At the DFT (r2SCAN) level, IrRh2O6 in Pnnm, No. 58 shows a per-atom electron population of the occupied Rh(4d) states of 7.1, an occupied Rh 4d band center relative to the Fermi level of -3.10 eV, a per-atom electron population of the occupied Ir(5d) states of 6.5, an occupied Ir 5d band center relative to the Fermi level of -3.82 eV, a per-atom electron population of the occupied O(2p) states of 4.8 and an occupied O 2p band center relative to the Fermi level of -4.65 eV.
At the DFT (r2SCAN) level, the 99Ru Mössbauer spectrum of Y4RuCd in F-43m shows a Ru Mössbauer shift δ (w.r.t. Ru metal) of 0.25 mm/s, a signed quadrupole coupling constant (QCC) of Ru of 0.56 mm/s, an electric field gradient Vzz at Ru of 7.27 ×10²¹ V/m² and an EFG asymmetry parameter η at the Ru site of 0.00.
According to DFT (r2SCAN), GaYO3 in R-3c, No. 167 has an electron band mass of 0.54 m_0.
According to DFT (r2SCAN), chlorine trifluoride in Pnma, No. 62 has a r2SCAN Eg w/o SOC of 3.24 eV.
Experiment gives KCo2As2 (I4/mmm) a Debye temperature of 220 K (single crystal, calorimetric, T³ term of heat capacity). According to DFT (r2SCAN), KCo2As2 in I4/mmm (remark: metallic, and in good metals electrons carry most of the heat) has an electronic contribution to the thermal conductivity at 300 K (Wiedemann–Franz law) of 32 W/m-K, a B/G of 1.51, a speed of sound (longitudinal) of 4.35 km/s, a transverse wave speed cT of 2.58 km/s, an average sound speed v_avg of 2.86 km/s, a Debye characteristic temperature of 318 K and a lower limit of lattice thermal conductivity of 0.74 W/m-K.
According to DFT (r2SCAN), hafnium(IV) oxide in Pbcn, No. 60 has a Bader partial charge averaged over Hf sites of 2.75 e and a Bader partial charge averaged over O sites of -1.37 e.
According to DFT (r2SCAN), La2IrPdP2O2 in P-4m2 has a bandgap calculated with spin–orbit coupling (SOC) of 0.00 eV.
According to DFT (r2SCAN), ordered Ba0.2Sr0.8 in C2/m, No. 12 has a ρλ along the worst axis of 76.3 ×10⁻¹⁶ Ω m².